{"compound": "CdGeI4", "space_group": "No. 12", "method": "rev-vdW-DF2", "V/N [Å^3/atom]": 36.1}
{"compound": "NiMg3", "space_group": "No. 221", "method": "DFT (r2SCAN)", "V/N [Å^3/atom]": 17.3}
{"compound": "Rb2AgRhCl6", "space_group": "No. 225", "method": "PET-OMAD-S (machine-learned potential)", "V/N [Å^3/atom]": 24.6}
{"compound": "ordered In0.5Ga0.5P", "space_group": "No. 156", "method": "GFN1-xTB (tight binding)", "V/N [Å^3/atom]": 24.2}
{"compound": "HfNb3C2P2", "space_group": "P3m1", "method": "vdW-DF3-opt1", "V/N [Å^3/atom]": 13.8}
{"compound": "Ti8SiGeC4S2", "space_group": "Imm2", "method": "DFT (PBEsol)", "V/N [Å^3/atom]": 12.5}
{"compound": "ZnLa2MnO6", "space_group": "R-3", "method": "DFT (PBEsol)", "V/N [Å^3/atom]": 11.6}
{"compound": "Sc5Ge3", "space_group": "No. 193", "method": "hybrid DFT (HSE06)", "V/N [Å^3/atom]": 20.1}
{"compound": "Ba2MoAgO6", "space_group": "No. 12", "method": "optB88-vdW", "V/N [Å^3/atom]": 14.7}
{"compound": "post-perovskite MgGeO3", "system": "+1% biaxial strain in the (001) plane", "method": "DFT (r2SCAN)", "V/N [Å^3/atom]": 9.2, "measured": "unstrained MgGeO3 (C2/c): volume = 10.88 Å³/atom (293 K, diffraction)"}
{"compound": "Li2ZnSi", "space_group": "No. 216", "method": "DFT (PBEsol)", "V/N [Å^3/atom]": 13.3, "measured": "Li2ZnSi (P-3m1): volume = 16.06 Å³/atom (diffraction)"}
{"compound": "Al5N3PAs", "space_group": "Imm2", "method": "DFT (PBEsol)", "V/N [Å^3/atom]": 14.1}